DFT results

rev-vdW-DF2 gives CdCl2-type cobalt chloride a lattice constant a of 3.490 Å and a lattice constant c of 17.138 Å. In the lab, CoCl2 (R-3m) shows a = 3.544 Å (CdCl2 type).
rVV10 predicts that Sc5Ga3 in P63/mcm has a lattice constant a of 8.114 Å and a lattice constant c of 5.931 Å. In the lab, it shows a = 8.067, c = 6.036 Å (Si3Mn5 type).
r2SCAN+rVV10 predicts that uranium diboride in P6/mmm, No. 191 has a lattice constant a of 3.078 Å and a lattice constant c of 4.044 Å. When it is measured, a = 3.129, c = 3.989 Å (C32, B-rich).
DFT-r2SCAN predicts that wurtzite aluminum nitride has a lattice constant a of 3.105 Å and a lattice constant c of 4.975 Å. Experiment gives it a = 3.112, c = 4.981 Å (wurtzite).
r2SCAN+rVV10 predicts that Bi₄GeTe₇ in P-3m1, No. 164 has a lattice constant a of 4.359 Å and a lattice constant c of 24.436 Å. When Bi4GeTe7 (P-3m1) is measured, a = 4.36 Å (GeSb4Te7 type, trigonal).
revPBE gives CsCeCdSe₃ in Cmcm, No. 63 a lattice constant a of 4.504 Å, a lattice constant b of 16.759 Å and a lattice constant c of 11.699 Å. Measurements on it find a = 4.388, b = 15.758, c = 11.424 Å (153 K, diffraction, on the paper's own axes).
HSEsol predicts that sphalerite (zinc sulfide) has a lattice constant a of 5.366 Å. As measured, ZnS (F-43m) has a = 5.42 Å (zinc blende, 300 K).
DFT-HSE06 predicts that A15 Nb₃Pb has a lattice constant a of 5.327 Å. Experiment gives Nb3Pb (Pm-3n) a = 5.27 Å (Cr3Si type).
BLYP gives RbCuZrSe₃ in Cmcm, No. 63 a lattice constant a of 4.022 Å, a lattice constant b of 15.911 Å and a lattice constant c of 10.493 Å. Experiment gives it a = 3.895 Å (single crystal, 293 K, single-crystal X-ray diffraction, on the paper's own axes).
optB86b-vdW predicts that TiNiSb in F-43m, No. 216 has a lattice constant a of 5.910 Å. In experiments on TiNiSb (F-43m), a = 5.872 Å (diffraction).
PBE+D3 gives zinc-blende indium arsenide in F-43m, No. 216 a lattice constant a of 6.111 Å. When it is measured, a = 6.04 Å (cubic).
DFT-r2SCAN gives KYbSiS₄ in P2₁, No. 4 a lattice constant a of 6.409 Å, a lattice constant b of 6.625 Å, a lattice constant c of 8.553 Å and a cell angle β of 107.21 degrees. When it is measured, a = 6.316, b = 6.557, c = 8.571 Å (single crystal, 298 K, single-crystal X-ray diffraction, on the paper's own axes).